PtPdMg2Sr2Si4 (C222, orthorhombic), +2.25% biaxial strain in the (100) plane
functional: r2SCAN meta-GGA
remark: without LO-TO splitting
highest zone-center phonon frequency: 359 cm⁻¹

KPO3 (R3m, rhombohedral)
functional: r2SCAN meta-GGA
volume: 16.5 Å³ per atom
lab value: KPO3 (Pnma): volume 17.11 Å³/atom (diffraction)

SnCu2Au (Amm2, orthorhombic)
functional: SOGGA
theoretical band gap: 0.00 eV

PtSn2S6 (P-3m1, trigonal), on the lattice of Sn2PtSe6
functional: r2SCAN+rVV10
remark: without LO-TO splitting
highest zone-center phonon frequency: 334 cm⁻¹

Ge2Bi2S5 (P-3m1)
functional: evGW0@PBEsol
theoretical band gap: 0.79 eV

ordered Ga0.2Sc0.8N (I-4, tetragonal)
functional: optPBE-vdW
hole mass (harmonic mean over directions): 2.755 m_e

HfO (P-62m)
functional: MACE-MPA-0 (machine-learned potential)
volume: 12.6 Å³ per atom

Cu2Mg2Eu3P4 (P-3m1, trigonal)
functional: DFT (PBEsol)
transverse speed of sound in a polycrystal: 2.980 km/s
elastic Debye temperature: 363.4 K